First-principles data

* SrFeO2F (P4/mmm): r2SCAN+U net magnetic moment μ 0.00 μB/atom
* BaBe2As2 (I4/mcm): DFT (r2SCAN) net magnetic moment μ 0.00 μB/atom
* Ti2NbAu (Ama2): DFT (r2SCAN) net magnetic moment μ 0.00 μB/atom
* SnReF8 (P4/mmm): hybrid DFT (HSE06) net magnetic moment μ 0.00 μB/atom
* Li6SbAs (I41/amd): DFT (r2SCAN) net magnetic moment μ 0.00 μB/atom
* Cd(VO)2(PO4)2 (P21/c): r2SCAN+U (remark: the magnetic order is undecided) net magnetic moment μ 0.13 μB/atom
* EuPtIn2 (Cmcm): DFT (r2SCAN) net magnetic moment μ 1.77 μB/atom
* Ag2Se (P4212): DFT (r2SCAN) net magnetic moment μ 0.00 μB/atom
* MnBeP (Pnma): DFT (r2SCAN) net magnetic moment μ 0.00 μB/atom
* NbS4 (C2): HSEsol net magnetic moment μ 0.00 μB/atom
* DyPdIn (P-62m): DFT (PBE) (remark: 4f moments left out) net magnetic moment μ 0.00 μB/atom
* RbHgF3 (C2/m): r2SCAN+rVV10 net magnetic moment μ 0.00 μB/atom
* Y2Co3Ge5 (Ibam): DFT (r2SCAN) net magnetic moment μ 0.09 μB/atom
* NaSrFeF6 (P212121): DFT (r2SCAN) (remark: the magnetic order is undecided) net magnetic moment μ 0.56 μB/atom
* SrBiO3 (P21/c): DFT (r2SCAN) net magnetic moment μ 0.00 μB/atom
* Cr5Ga (C2/m): HSE06+D3 net magnetic moment μ 0.00 μB/atom
* C3N3Cl3 (C2/c): r2SCAN+D4 net magnetic moment μ 0.00 μB/atom
* Cu2O(SeO3) (R3m): DFT (r2SCAN) net magnetic moment μ 0.00 μB/atom [measured: Cu2O(SeO3) (P213): net moment 0.143 μB/atom (at 2 K, by SQUID magnetometry, on a single crystal)]
* KBa2GdS4 (I-42m): DFT (r2SCAN) net magnetic moment μ 0.88 μB/atom
* Li2NiMn3O8 (R-3m): DFT (r2SCAN) net magnetic moment μ 0.50 μB/atom [measured: LiNi0.5Mn1.5O4 (cation-ordered cubic spinel, P4332): saturation moment per atom 0.4571 μB (powder, 2 K, VSM magnetization isotherm)]
* Mg3O(CO3)2 (P-62m): HSEsol net magnetic moment μ 0.00 μB/atom
* Ca3Ir2 (P4132): DFT (r2SCAN) net magnetic moment μ 0.17 μB/atom
* AgCu2NbSe4 (I-42m): vdW-DF-cx net magnetic moment μ 0.00 μB/atom
* Ca2MnAs2 (Ibam): DFT (r2SCAN) net magnetic moment μ 0.00 μB/atom